Calculated properties

| Compound | Space group | System | experiment | Method | Remark | Volume [Å³/atom] |
|---|---|---|---|---|---|---|
| tetragonal Al3PSb2 | I-4m2 | P = 1.5 GPa | - | PBEsol | - | 25.5 |
| CaMn2P2 | I4/mmm | - | - | PBEsol | - | 14.3 |
| orthorhombic Sc2NiAs | Amm2 | - | - | PET-OMat-S (machine-learned potential) | - | 17.9 |
| tetragonal osmium tetroxide | I-42m | P = 4 GPa | OsO4 (C2) at ambient pressure: volume = 16.43 Å³/atom (diffraction) | r2SCAN+D3(BJ) | - | 13.2 |
| cubic Pd3InC | Pm-3m | - | - | HSE06 | - | 14.4 |
| monoclinic CsO2F2 | C2/m | - | - | AM05 | - | 26.2 |
| tetragonal Ba4PbO5 | I4 | biaxial ε∥ = +1%, (001) plane | - | r2SCAN | - | 20.9 |
| Mg2Pb2S3Se | R3m | - | - | r2SCAN+rVV10 | - | 28.5 |
| HfZr3O8 | I-42m | - | - | PET-MAD-S 1.6 (machine-learned potential) | - | 11.3 |
| Ti3ZnC2 | P63/mmc | - | - | HSE06 | - | 12.5 |
| tetragonal Y4Ga2O | I4/mmm | - | - | r2SCAN | - | 23.1 |
| rhombohedral Hg2Zn3S2Se3 | R3m | - | - | r2SCAN50 | - | 23.6 |
| Hf5ZrRh4Cu2 | I4/mmm | - | - | PET-MAD-S 1.6 (machine-learned potential) | - | 17.2 |
| orthorhombic Al4NAs3 | Amm2 | - | - | mBEEF | - | 19.1 |
| Cu3SbTeS3 | R3m | - | - | PBEsol | - | 20.8 |
| trigonal Ga2NAs | P3m1 | - | - | N12 | - | 16.5 |
| TiMoS2Se2 | P-6m2 | - | - | GFN1-xTB (tight binding) | doubtful: it relaxed to a cell whose proportions differ from the given one's by over 8% | 18.5 |
| CdHfN2 | R-3m | - | - | LDA | - | 12.1 |
| cubic MgZrPdCu | F-43m | - | - | OFR2 | - | 16.5 |
| orthorhombic Pt5ZnAl2 | Cmmm | - | - | SevenNet-l3i5 (machine-learned potential) | - | 14.8 |
| rutile germanium dioxide | - | [110] axis strained uniaxially by +1% | unstrained GeO2 (P42/mnm): volume = 9.21 Å³/atom (diffraction) | r2SCAN | - | 9.4 |
| tetragonal zircon bismuth vanadate | I4_1/amd | biaxial ε∥ = -1.6%, (001) plane | unstrained BiVO4 (I41/amd): volume = 14.63 Å³/atom (diffraction) | PBEsol | - | 13.9 |
| orthorhombic H5NCl2 | Imm2 | P = 8 GPa | - | HSE06+D3 | - | 10.6 |
| rhombohedral BaSrHf2O6 | R3 | P = 10 GPa | - | SCAN+rVV10 | - | 14.0 |